First-principles data

formula & space group & functional & atomic volume [Å³ per atom] & experiment \\
\hline
Th$_3$NiPd$_2$ & Cmcm & r²SCAN & 23.6 & - \\
Ba$_3$Hf$_2$SnO$_9$ & P-3m1 & r2SCANh & 14.3 & - \\
Y2PtTl & Fm-3m & r²SCAN & 23.9 & - \\
MgRuSi & P4/nmm & r²SCAN & 16.7 & - \\
ThNbN$_3$ & Pnma & GGA-PBE & 13.2 & - \\
Ba$_2$LaTaO$_6$ & Fm-3m & r²SCAN & 16.4 & - \\
Rb$_2$AgBSe$_4$ & P-1 & r2SCAN+rVV10 & 29.9 & - \\
FeCl2 & P63/mmc & r2SCAN+rVV10 & 19.8 & FeCl2 (R-3m): volume = 21.91 Å³/atom (diffraction) \\
FeCo$_4$ & P6$_3$/mmc & r²SCAN & 11.0 & - \\
Ba3PBr3 & P2/m & r²SCAN & 41.0 & - \\
Sr$_5$Cr$_4$O$_9$ & I-4m2 & r²SCAN & 14.6 & - \\
KLiCd$_3$S$_4$ & R3m & HSEsol & 23.5 & - \\
Sb$_2$SeS$_2$ & P2$_1$ & r2SCAN+rVV10 & 28.4 & - \\
AgScSe2 & R-3m & r²SCAN & 26.4 & - \\
RbCr$_2$OS$_2$ & Pmma & r²SCAN & 18.8 & - \\
Zr$_2$TiCu$_3$ & P6$_3$/mmc & r²SCAN & 16.0 & - \\
Fe3Cr8S16 & I-42d & r²SCAN & 18.1 & - \\
CCl4 & Cmcm & r2SCAN+D4 & 25.3 & - \\
Fe$_3$SbO$_4$(AsO$_4$)$_2$ & P1 & r2SCAN+U & 12.1 & - \\
Ba$_3$Tm$_2$S$_6$ & Cmcm & HSE06 & 27.9 & - \\
NiMnF$_6$ & R-3 & r2SCAN+U+rVV10 & 11.1 & - \\
orthorhombic barium carbonate & Pnma & PBE0 & 15.4 & volume = 15.19 Å³/atom (diffraction) \\
silicon(II) bromide & P-1 & r2SCAN+D4 & 29.5 & SiBr2 (C2/c): volume = 34.42 Å³/atom (250 K, diffraction) \\
zircon-type NpSiO$_4$ & - & GGA-PBE & 12.9 & - \\
BaLa$_2$H$_7$ & I4/mmm & r²SCAN & 14.9 & - \\
NaNi$_4$O$_4$F & I4/mmm & r2SCAN+rVV10 & 9.3 & - \\
LiMg$_2$AlO$_4$ & Cmmm & r²SCAN & 8.7 & - \\
SrEuS$_2$ & P4/mmm & r2SCAN+rVV10 & 26.2 & - \\
Li$_7$Sn & Im-3m & GGA-PBE & 18.7 & - \\
InIBr & C2/c & r2SCAN+rVV10 & 38.3 & - \\
HfMo & Pm-3m & GGA-PBE & 18.4 & - \\
ReMnB & Fmmm & r²SCAN & 10.9 & - \\